Simulation summary

Th3P4-type Nd₃Te₄ by AM05 -> cell length a 9.393 Å [experimental value: a = 9.43 Å (Th3P4 type)]
perovskite samarium scandium oxide by LAK -> cell length a 5.817 Å, b 8.040 Å, c 5.560 Å [experimental value: a = 5.759, b = 7.963, c = 5.528 Å (orthorhombic perovskite, Pnma setting, powder X-ray diffraction, on the paper's own axes)]
OsAl2 in I4/mmm by DFT (PBE) -> cell length a 3.183 Å, c 8.338 Å [experimental value: a = 3.162, c = 8.302 Å (MoSi2 type)]
LiGaO2 in Pna21 by PBE+D3 -> cell length a 5.413 Å, b 6.357 Å, c 5.027 Å [experimental value: a = 5.406, b = 6.38, c = 5.013 Å (beta, orthorhombic, Pna2_1 setting, X-ray powder diffraction, on the paper's own axes)]
galena (lead monosulfide) by r2SCAN+D4 -> cell length a 5.951 Å [experimental value: a = 5.94 Å (cubic)]
L21 SnZrNi₂ by vdW-DF2 -> cell length a 6.471 Å [experimental value: a = 6.266 Å (diffraction)]
jacobsite (manganous ferrite) by r2SCANh -> cell length a 8.478 Å [experimental value: a = 8.511 Å (spinel)]
elemental silicon-I by r2SCAN-L -> cell length a 5.427 Å [experimental value: a = 5.428 Å (diamond, 298 K)]
B2 RhAl in Pm-3m by r2SCAN meta-GGA -> cell length a 2.982 Å [experimental value: a = 2.986 Å (CsCl type)]
c-diindium trioxide by HSE06+D3 -> cell length a 10.071 Å [experimental value: a = 10.118 Å (bulk)]
MgB4 in Pnma by PBE+D3 -> cell length a 5.411 Å, b 4.360 Å, c 7.374 Å [experimental value: a = 5.464, b = 4.428, c = 7.472 Å (diffraction, on the paper's own axes)]
Nb2CAs MAX phase in P63/mmc by r2SCAN+D4 -> cell length a 3.335 Å, c 11.864 Å [experimental value: a = 3.322, c = 11.911 Å (293 K, powder XRD)]
orthorhombic KYTe₂O₆ in #62 by revPBE -> cell length a 14.233 Å, b 6.097 Å, c 9.235 Å [experimental value: a = 13.563, b = 5.991, c = 8.56 Å (298 K, diffraction, on the paper's own axes)]
trigonal Mn₂SrAs₂ in #164 by r2SCAN+rVV10 -> cell length a 4.271 Å, c 7.240 Å [experimental value: a = 4.306, c = 7.315 Å (X-ray diffraction)]
zinc-blende boron monophosphide in #216 by r2SCAN+rVV10 -> cell length a 4.531 Å [experimental value: a = 4.535 Å (cubic zinc blende, ceramic, powder X-ray diffraction)]
AlN in F-43m by LAK -> cell length a 4.379 Å [experimental value: a = 4.36 Å (zincblende)]